Computed values

Task: estimate the HSE06+D3(BJ) result for BiSAt (P21/m, #11).
Answer: calculated max. energy gap near E_F 1.920 eV and calculated occupied-unoccupied gap 1.920 eV

Q: What does MS1 give for PdSrP (I41md, #109) (remark: doubtful: it includes the strain energy of another functional's geometry)?
A: The ΔH_f is -0.98 eV/atom.

Q: What does r2SCAN give for La5Si2Te (Fmmm, #69) (remark: doubtful: this method may have relaxed the cell to another structure than the given one)?
A: The electronic density of states near the Fermi level (within about 0.4 eV) is 1.056 states/eV per atom.

Q: What does HSE06 give for a neutral Au vacancy in a sheet of CoAuF6 (cell size N_atoms = 32)?
A: The work function φ is 8.26 eV.

Q: What does HSE06 give for Ca incorporated on the Mg sublattice in MgC2O4 (P21/c, #14) (substitution level 1/4)?
A: The cell length a is 5.553 Å, the b-axis length is 5.168 Å, the lattice constant c is 6.215 Å, the average distance from the dopant site to its 6 nearest neighbors is 2.336 Å and the relative change in mean atomic volume is 5.705 %.

Q: What does PBEsol give for GaZn2AgS4 (I-42m, #121)?
A: The electron effective mass m* is 0.15 mₑ.

Q: What does HLE16 give for an atomically thin sheet of SnTeS4?
A: The ionization energy is 7.69 eV.

Q: What does r2SCAN give for neutral Th on the Os site in OsThSi3 (I4mm, #107) (cell size N_atoms = 25)?
A: The average outward relaxation of the first-neighbor shell around the defect is 0.244 Å and the largest host-atom relaxation distance is 1.528 Å.

Task: estimate the PET-OMat-S (machine-learned potential) result for the (110) surface of Pd7SnP2 (Fmmm) (4.0 Å film).
Answer: surface energy σ 1.06 J/m2

Q: What does MACE-MPA-0+D3(BJ) (machine-learned potential) give for P substituting for Se (site 6 of 7) in Sn3GeSSe7 (Cm) (1 in 21)?
A: The energy of substitution is 1.48 eV.

Task: estimate the r2SCAN+rVV10 result for the (001) surface of FeRhS4 (P21/c) (11.0 Å film).
Answer: maximum local spin moment 1.018 Bohr magnetons

Task: estimate the SevenNet-l3i5 (machine-learned potential) result for Co incorporated on the Cu sublattice in ZrCuP2 (P4/nmm, #129) (substitution level 1/8).
Answer: energy of substitution -0.83 eV

Q: What does r2SCAN+rVV10+SOC give for a neutral Si vacancy in ZnRh2LaSi (P4/nmm, #129) (cell size N_atoms = 30)?
A: The electronic density of states near the Fermi level (within about 0.4 eV) is 0.418 states/eV per atom.

Q: What does rMS-RPBEl give for a (110) slab of Nb2Sr2O7 (C2/m, #12) (slab thickness = 5.6 Å) (remark: doubtful: it includes the strain energy of another functional's geometry)?
A: The surface energy σ is 0.37 J/m2.

Q: What does SCAN+rVV10 give for a (0001) slab of Au6GeBi2 (P-3m1, #164) (slab thickness = 11.6 Å)?
A: The electronic density of states near the Fermi level (within about 0.2 eV) is 0.366 states/eV per atom.

Q: What does r2SCAN give for a neutral N vacancy (next to 1 Al and 3 In) in AlIn4ScN6 (C2, #5) (pure-element reservoirs, 36-atom supercell)?
A: The E_form is 2.44 eV.

Q: What does WC give for Na8Rb2Cs2AsP3 (Fmm2, #42) (remark: doubtful: it includes the strain energy of another functional's geometry)?
A: The ΔE_mix vs. Pmm2 CsRbNa4As2 and Pmm2 CsRbNa4P2 is 0.190 meV per atom.

Q: What does HSE06 give for vanadium incorporated on the Ti sublattice in a sheet of Ti2HfTe6 (substitution level 1/8) (remark: doubtful)?
A: The work function φ is 5.17 eV.

Q: What does PBEsol give for neutral N on the C site in W4VCN4 (P3m1, #156) (cell size N_atoms = 40)?
A: The electronic density of states near the Fermi level (within about 0.4 eV) is 0.416 states/eV per atom.

Task: estimate the PBEsol result for a neutral Pd vacancy (next to 4 Nb and 8 Pd) in ZnPd6Nb (P4/mmm, #123) (pure-element reservoirs, 32-atom supercell).
Answer: E_form 2.12 eV

Task: estimate the r2SCAN result for a (0001) slab of Ru (R-3m, #166) (slab thickness = 10.7 Å).
Answer: work function φ 5.01 eV
Measurements on Ru (P63/mmc) find a work function of 5.52 eV (single crystal, (0001) face, photoemission).

Task: estimate the HSE06 result for Nb incorporated on the Ga sublattice in wurtzite GaP (P63mc, #186) (substitution level 1/18).
Answer: calculated max. energy gap near E_F 1.409 eV, calculated occupied-unoccupied gap 1.409 eV, total magnetization of the cell 2 Bohr magnetons and maximum local spin moment 1.313 Bohr magnetons
Experimentally, GaP (P63mc) has a band gap of 2.19 eV (nanostructure, film, 10 K, photoluminescence excitation).

Q: What does HSE06 give for a (110) slab of CuZr4Sc (P4/mmm, #123) (slab thickness = 8.9 Å)?
A: The work function φ is 3.45 eV.

Task: estimate the r2SCAN result for PbO2 (Pnma).
Answer: volume per atom 13.4 A^3/atom
Experimentally, PbO2 (P42/mnm) has a volume of 13.88 Å³/atom (diffraction).

Task: estimate the MS-B86bl result for In incorporated on the Si sublattice in Co3Sc2Si (P63/mmc, #194) (substitution level 1/6).
Answer: electronic density of states near the Fermi level (within about 0.4 eV) 0.952 states/eV per atom

Task: estimate the PBEsol result for the (100) surface of Ag2H2F5 (Immm) (7.1 Å film).
Answer: surface energy σ 0.32 J/m2

Task: estimate the PBEsol result for GaAlLi2K4P4 (I222, #23).
Answer: polycrystalline transverse sound velocity 2.914 km s⁻¹ and Debye temperature from elastic wave velocities 339.6 K

Q: What does MACE-MPA-0 (machine-learned potential) give for Ni3Fe5B4 (Amm2, #38)?
A: The ΔH_f is -0.26 eV/atom.

Q: What does HSE06 give for Zn incorporated on the In sublattice in Al7InAs8 (Pmm2, #25) (substitution level 1/4)?
A: The calculated max. energy gap near E_F is 1.814 eV and the calculated occupied-unoccupied gap is 0.000 eV.

Task: estimate the LDA result for a (110) slab of In3ZnSr4 (P4/mmm, #123) (slab thickness = 13.9 Å) (remark: doubtful: it includes the strain energy of another functional's geometry).
Answer: surface energy σ 0.74 J/m2

Q: What does v2-sregTM give for AuPdSrAsSb (P4/nmm, #129)?
A: The calculated band gap is 0.00 eV.

Q: What does MACE-MPA-0 (machine-learned potential) give for Mg3BN3 (P4/mmm, #123)?
A: The volume per atom is 10.9 A^3/atom.
In the lab, Mg3BN3 (P63/mmc) shows a volume of 12.46 Å³/atom (diffraction).